First-principles data

Formula  Symmetry  Case  Theory  Cell volume per atom [Å^3/atom]  experiment
Mo₂PtCuS₆  #12  -  r2SCAN+rVV10  17.4  -
In₂CuGe₂N₅  #4  -  DFT-r2SCAN  12.7  -
TaSnGaO₆  #182  -  r2SCAN+rVV10  11.0  -
TcPbO₃  #74  -  DFT-HSE06  12.5  -
AlY₃Sb₄  #31  -  r2SCAN+rVV10  29.9  -
WBa₂PN₅  #129  -  DFT-r2SCAN  15.2  -
Nb₅CrO₆  #123  -  DFT-PBEsol  11.9  -
Y₂P₂Se₆  #4  no spin  r2SCAN+rVV10  24.6  -
Mg2VSe4F  P63/mmc  -  r2SCAN+rVV10  22.2  -
AuMoTiHf  #129  -  DFT-r2SCAN  17.6  -
TaZr₂Co₂N₅  #2  -  DFT-r2SCAN  10.8  -
cubic Na3SbSe4  I-43m  -  r2SCAN+rVV10  25.6  volume 26.38 Å³/atom (diffraction)
NiCu₃O₅  #2  -  DFT-HSE06  10.0  -
iron(III) oxide  #12  -  r2SCAN+U+rVV10  10.8  Fe2O3 (R-3c): volume 10.04 Å³/atom (diffraction)
Ga₃Mn₃C  #57  -  DFT-PBEsol  11.6  -
VSn₂O₅  #2  -  r2SCAN+U+rVV10  13.2  -
CuAgY₂O₄  #12  -  DFT-r2SCAN  15.8  -
Zn3Sc2N4  P3m1  -  DFT-r2SCAN  11.4  -
MoFrO₃F  #76  -  r2SCAN+rVV10  17.1  -
ordered AlSb₀.₈P₀.₂  #36  -  r2SCAN+rVV10  27.1  -
SnHfF₆  #148  -  DFT-r2SCAN  20.4  -
Ba2Ag2PbBi2Mg2Te6  R-3m  -  r2SCAN+rVV10  34.0  -
Ru2O5  C2/c  -  r2SCAN+U  10.7  -
Sc4AlN5  P3m1  -  DFT-r2SCAN  11.2  -
Sc₃O₅  #1  -  DFT-r2SCAN  12.2  -
Ti₃Pd₅Mg₃O₁₉  #2  -  r2SCAN+U  11.2  -
GaZnSe₂  #6  -  r2SCAN+rVV10  23.6  -
MnTiB₄  #55  -  DFT-r2SCAN  8.2  -
BeP  #216  -  DFT-r2SCAN  15.2  -
Zn₄CdRh₄  #107  -  DFT-r2SCAN  14.1  -
TiTa3S6  P6322  -  r2SCAN+rVV10  17.8  -
Fe₂O₅P  #91  -  r2SCAN+U  11.3  Fe2O5P (I41/amd): volume 11.13 Å³/atom (17 K, diffraction)